DFT results

crystal  symmetry  case  experimental value  theory  remark  net magnetic moment [μB/atom]
ZnCrF6  R-3  -  -  vdW-DF-cx  -  0.25
CuFr<sub>2</sub>I<sub>6</sub>Mo  Fm-3m, cubic  under 1 GPa pressure  -  HSE06  not the ground state  0.30
VZnGa2  P4/mmm  -  -  MS2  -  0.26
Cl<sub>3</sub>FRb<sub>2</sub>V  Immm, orthorhombic  +0.8% strain applied along the [001] axis  -  PBE0-1/3  not the ground state  0.43
hexagonal FeGe  -  under biaxial strain of -3% in the (10-10) plane  unstrained FeGe (cubic B20, P213): saturation moment per atom = 0.5 μB  HISS  -  1.33
CrIn<sub>2</sub>N<sub>3</sub>Y<sub>6</sub>  C2/m, monoclinic  -  -  SOGGA  -  0.36
FeIr<sub>3</sub>  Fmmm, orthorhombic  -  -  AM05  -  0.66
CrH5KRb  Pmmm, #47  -  -  optPBE-vdW  not the ground state  0.38
F<sub>6</sub>FeSn  R-3, rhombohedral  -  -  r²SCAN  -  0.50
N<sub>4</sub>VW<sub>3</sub>  P3m1, trigonal  -  -  AM05  -  0.00
MnS<sub>6</sub>SnTa  P3m1, trigonal  -  -  r²SCAN  -  0.34
DyIrSi3  I4mm  -  -  PBEsol+SOC  -  0.90
C15b Ni<sub>5</sub>Zr  -  -  -  PBEsol+SOC  -  0.08
Al<sub>3</sub>Co<sub>2</sub>Ir  P4/mmm, tetragonal  -  -  HSE06  -  0.17
MnSi<sub>4</sub>  Im-3m, cubic  in the unit cell of MnGe<sub>4</sub>  -  OFR2  -  0.55
CLiNiRh<sub>2</sub>  P4/mmm, tetragonal  in the unit cell of MgRh<sub>2</sub>NiC  -  PBEsol  -  0.00
BaCrO<sub>3</sub>  Pm-3m, cubic  in the unit cell of BaMoO<sub>3</sub>  -  SCAN  -  0.40
L12 FeNi<sub>3</sub>  Pm-3m, cubic  -1% strain applied along the [110] axis  unstrained FeNi3 (Cu3Au type, Pm-3m): saturation moment per atom = 1.2 μB (ordered, approximate)  OFR2  -  1.23
CoMnNiPt  Pmmm, orthorhombic  under biaxial strain of -1.5% in the (001) plane  -  WC  -  1.33
Ge<sub>2</sub>MnTe<sub>4</sub>  C2/m, monoclinic  -  -  r²SCAN  -  0.53
S<sub>8</sub>TiV<sub>2</sub>W  Pmm2, orthorhombic  -  -  PBEsol+SOC  -  0.11
Cu<sub>2</sub>O<sub>4</sub>Si  I-42d, tetragonal  +1.6% (001) biaxial strain, out-of-plane dimension fixed  -  r²SCAN  doubtful: two programs disagree under PBEsol  0.29
MnCu2SnTe3Se  Cm  -  -  HSE06  -  0.62
As<sub>2</sub>LiO<sub>6</sub>Ru  R3, rhombohedral  -  -  PBEsol  not the ground state  0.30